First-principles data

PbVCO [P3m1], +1.5% shear strain between [1-100] and [0001] by DFT-PBE => total DOS at the Fermi energy 0.220 states/eV per atom, avg. Fermi velocity vF 4.863 10⁵ m/s, energy difference ΔE with respect to the unstrained lattice 0.070 meV/atom, σ_shear 0.125 GPa
InGaS2 [Pmn21] by GW (G0W0 from PBE) => calculated electronic band gap 2.12 eV
C15 V2Zr, -3.6% biaxial strain in (001), no Poisson relaxation by DFT-PBEsol => near-Fermi-level density of states (DOS, window half-width ≈ 0.2 eV) 1.561 states/eV per atom, energy difference ΔE with respect to the unstrained lattice 43.91 meV/atom, mean in-plane normal stress in the tension-positive convention -13.50 GPa
Ti3TaSi4 [Pmmm, #47], -3% strain along the [001] axis, no transverse cell relaxation by DFT-PBE => near-Fermi-level density of states (DOS, window half-width ≈ 0.2 eV) 0.584 states/eV per atom
IrRhO4 [Cmmm, #65], +1.6% strain along the [001] axis, no transverse cell relaxation by DFT (r2SCAN) => calculated electronic band gap 0.00 eV
CoRuSi2 [P4/mmm, #123] by DFT-PBE => near-Fermi-level density of states (DOS, window half-width ≈ 0.2 eV) 0.479 states/eV per atom, avg. Fermi velocity vF 3.820 10⁵ m/s, G_Hill 76.88 GPa, Hill Young's modulus EH 207.4 GPa, elastic stiffness c11 355.1 GPa, elastic stiffness c12 182.2 GPa
Sn2CoFe [P6/mmm, #191] by DFT-PBEsol => atomic volume 16.8 A^3/atom
SnZrSe4, nanosheet, biaxial in-plane strain ε = +3% by DFT-PBE => average nearest-neighbor distance ⟨dNN⟩ 2.742 Å, distance between the outermost atomic planes 3.101 Å, minimum first-shell coordination distance d_min of Se 2.726 Å, distance from selenium to the furthest atom in its first coordination sphere 2.843 Å
SnPb [P63/mmc, #194] by DFT-PBE => atomic volume 33.2 A^3/atom
InGaAlN3 [Cc], +1.6% uniaxial strain along [010] by DFT-PBE => atomic volume 12.7 A^3/atom
LiSbSe2, nanosheet by DFT-PBEsol (remark: doubtful) => work function 4.59 eV
Zn2SeTe [R3m], +2% uniaxial strain along [0001] by RPBE => energy difference ΔE with respect to the unstrained lattice 2.504 meV/atom, tension-positive uniaxial stress 1.338 GPa
Sn3V2S8Se2 [P3m1, #156] by PBE+D3(BJ) => magnetization M 0.14 Bohr magnetons per atom
SnO2 [P6222] by HSE06@PBE => calculated electronic band gap 3.73 eV; vs experiment: SnO2 (rutile, P42/mnm): band gap = 3.7 eV
LaLuAl2O6 [I-42m], -1% uniaxial strain along [110] by DFT-PBEsol => harmonic average of the effective mass of holes over crystal directions 1.015 mₑ
PtBi2 (platinum dibismuthide) [P-3m1, #164] by DFT (r2SCAN) => near-Fermi-level density of states (DOS, window half-width ≈ 0.2 eV) 0.572 states/eV per atom, avg. Fermi velocity vF 8.684 10⁵ m/s, relative energy vs. the P31m polymorph 1.370 meV/atom
CoNbZrLi [Pmm2, #25] by DFT (LDA) => near-Fermi-level density of states (DOS, window half-width ≈ 0.2 eV) 0.895 states/eV per atom
TiCu [R-3m] by SevenNet-l3i5 (machine-learned potential) => enthalpy of formation 0.15 eV per atom; vs experiment: TiCu (P4/nmm): formation enthalpy = -19.2 kJ/mol (powder, high-temperature calorimetry)
Co5NaO3F5 [Cm, #8], uniaxial strain ∥ [010]: +3% by SevenNet-0 (machine-learned potential) (remark: not the ground state) => energy difference ΔE with respect to the unstrained lattice 2.198 meV/atom, tension-positive uniaxial stress 1.947 GPa
TiHfSr3O7 [I4mm, #107], under biaxial strain of +1.2% in the (001) plane by SevenNet-l3i5+D3(BJ) (machine-learned potential) => atomic volume 14.1 A^3/atom
double perovskite TiLa2MgO6, sheared by +2.25% between the [010] and [100] axes by DFT-PBEsol (remark: doubtful) => harmonic average of the effective mass of holes over crystal directions 1.143 mₑ
RuPtGeSi [Pm, #6] by DFT-PBEsol => enthalpy of formation -0.57 eV per atom
beta-gallium(II) sulfide by HSE06@PBE => calculated smallest direct gap 2.448 eV; vs experiment: smallest direct gap = 3.05 eV
HfSn3Se6S2, sheet, +0.75% biaxial strain in its plane by DFT-PBEsol => average nearest-neighbor distance ⟨dNN⟩ 2.648 Å, distance between the outermost atomic planes 3.205 Å, minimum first-shell coordination distance d_min of Sn 2.621 Å, distance from tin to the furthest atom in its first coordination sphere 2.713 Å
Mo7TaN8 [P3m1, #156] by MACE-MPA-0 (machine-learned potential) => bulk modulus B 371 GPa
Ti2PbBaO6 [Pmm2, #25] by DFT-PBEsol => atomic volume 12.6 A^3/atom
alpha-tin [Fd-3m, #227] by CHGNet 0.3.0 (machine-learned potential) => elastic stiffness c11 38.16 GPa, elastic stiffness c12 44.78 GPa, elastic stiffness c44 -9.70 GPa; vs experiment: C11 = 69 GPa (inelastic neutron scattering), C12 = 29 GPa (diamond), C44 = 36.2 GPa (gray tin)
double perovskite CaBa2TeO6, at 3 GPa by DFT-PBEsol => ε∞ (isotropic average) 4.021, softest optical mode frequency at q = 0 (negative if unstable) -52.35 1/cm
TaPd3 [I4/mmm, #139], fixed Pd3Cu cell by DFT-PBEsol => average nearest-neighbor distance ⟨dNN⟩ 2.680 Å, ⟨d⟩ from the Ta site to its 12 NNs 2.695 Å
TiO2 (titanium dioxide) [P6222, #180] by DFT-PBEsol => atomic volume 19.8 A^3/atom; vs experiment: TiO2 (P42/mnm): volume = 10.39 Å³/atom (diffraction)
Zr2PbBaO6 [Amm2, #38] by BLYP (remark: doubtful: it includes the strain energy of another functional's geometry) => enthalpy of formation -3.07 eV per atom
Ta2O5 [Pmmn], +1.5% biaxial strain in the (100) plane by DFT-PBEsol (remark: doubtful) => electron effective mass 0.47 mₑ